Simulation summary

SnPtS2Se2 in P2/m, no. 10, two-dimensional structure, 2 layers by HSE06@PBE → calculated bandgap energy 1.32 eV
Y2CH2 in P-3m1, no. 164, N at the C position (NC), 1 in 6 by PET-MAD-S 1.6 (machine-learned potential) → substitutional energy -3.21 eV
beta-InSe in P63/mmc, sheet, 3 layers by HSE06@PBE → CBM depth below vacuum 4.48 eV; vs experiment: InSe (layered, R3m): electron affinity = 4.45 eV (few layers)
Hf2Zr3NbN6 in P2/m, no. 10, neutral O interstitial defect (O_i), 24-atom cell by PBEsol → density of electronic states g(E) within roughly 0.4 eV on either side of the Fermi level 0.285 states/eV per atom
TaNbSe8 in P422, (100) surface, 5.9 Å film by PBEsol → WF 4.47 eV
TiSiO4 in Cmmm, no. 65, (100) facet, 9.4 Å film by PET-OMat-S (machine-learned potential) → E_surf 0.74 J/m²
L12 MnPt3 in Pm-3m, no. 221, (111) facet, 8.9 Å film by r2SCAN+rVV10 → calculated bandgap energy 0.00 eV
Y2TaNbO8 in P-1 by PBE → harmonic mean of the directional hole effective masses 3.944 m0
SnGeO4 in Cmmm, no. 65, Al at the Ge position (AlGe), 1 in 4 by LDA (remark: doubtful) → net spin magnetization integrated over the cell 0.073 μB, highest spin magnetic moment among all atomic sites 0.010 μB
Mo3SSe5 in Cm, no. 8, two-dimensional structure, 1 layer by PBE+D3(BJ) (remark: doubtful) → ionisation energy 5.26 eV
GaAl3AsSb3 in R3m, no. 160, (11-20) facet, 10.8 Å film by LDA → CBM depth below vacuum 4.33 eV
Sc2InGa2N5 in Cm, no. 8 by r2SCAN+D3(BJ) → electron effective mass m* 0.22 m0
InAl2Sb3 in Imm2, no. 44, (010) facet, 6.7 Å film by PBE → CBM depth below vacuum 4.72 eV
CaSc2CO2 in I4/mmm, neutral Ca vacancy, 30-atom cell by PBE → average outward displacement of the defect's nearest neighbors 0.288 angstrom, max. displacement of host atoms 0.295 angstrom
LiGe2N3 in Cmc2_1, no. 36, (110) facet, 9.6 Å film by PBEsol → ionisation energy 5.75 eV
stishovite (SiO2), neutral O vacancy defect (VO), 24-atom cell, Si-rich by PBEsol → formation energy 2.31 eV